hexagonal Li₂O₂ was studied in GW (G₀W₀@r2SCAN), where its computed minimum direct band gap equals 6.14 eV, its Z factor at the valence band edge equals 0.79 and its Z factor at the conduction band edge equals 0.81. In the lab, it shows an optical gap of 3.0 eV (powder, 295 K, UV/Vis diffuse reflectance).

Within HSE06, LiEuSiO₄ (P2₁/c, #14) is found to have a computed minimum direct band gap of 3.64 eV.

Within HSE06, RbNaMgCl4 (P21/m) is found to have a computed minimum direct band gap of 6.29 eV and a computed energy gap including spin-orbit interaction of 6.27 eV.

K₂CuMgCl₅ (Cmc2₁, #36) was studied in HSE06, where its computed minimum direct band gap equals 3.93 eV and its computed energy gap including spin-orbit interaction equals 3.89 eV.

CsFePO₄·6H₂O (Imm2, #44) was studied in r2SCAN+U, where its computed minimum direct band gap equals 3.23 eV.

Within HSE06, InS (P6₃/mmc, #194) is found to have a computed minimum direct band gap of 1.70 eV and a computed energy gap including spin-orbit interaction of 1.70 eV. In the lab, InS (orthorhombic, Pnnm) shows a smallest direct gap of 2.58 eV (single crystal, 10 K, optical absorption) and a band gap of 2.11 eV (single crystal, 10 K, optical absorption).

Within HSE06, LaMgFe₂O₆ (P1, #1) is found to have a computed minimum direct band gap of 0.72 eV.

AmB₄O₈ (C2/c, #15) was studied in r²SCAN, where its computed minimum direct band gap equals 0.57 eV and its computed energy gap including spin-orbit interaction equals 0.28 eV.

Within HSE06, RhBrCl₂ (C2/m, #12) is found to have a computed minimum direct band gap of 2.80 eV and a computed energy gap including spin-orbit interaction of 2.68 eV.

Within HSE06, K₂CaH₃F (Immm, #71) is found to have a computed minimum direct band gap of 4.51 eV and a computed energy gap including spin-orbit interaction of 4.43 eV.

Tl₃Pm₂HoSe₆ (C2/m, #12) was studied in HSE06 (remark: 4f levels left out), where its computed minimum direct band gap equals 2.24 eV, its computed energy gap including spin-orbit interaction equals 1.63 eV and its computed Eg^dir (with SOC) equals 2.07 eV.

Within HSE06, Rb3AsO3 (P213) is found to have a computed minimum direct band gap of 4.52 eV and a computed energy gap including spin-orbit interaction of 4.52 eV.

Within HSE06, CsNdP₄O₁₂ (P2₁/c, #14) (remark: 4f levels left out) is found to have a computed minimum direct band gap of 7.55 eV.

Within HSE06, Na₃Mn₂USe₆ (C2/m, #12) is found to have a computed minimum direct band gap of 1.41 eV.

GaC₃NH₁₂ (R3m, #160) was studied in HSE06, where its computed minimum direct band gap equals 6.97 eV and its computed energy gap including spin-orbit interaction equals 6.87 eV.

Ba₂CaCuNi₂F₁₄ (Cc, #9) was studied in HSE06, where its computed minimum direct band gap equals 1.31 eV.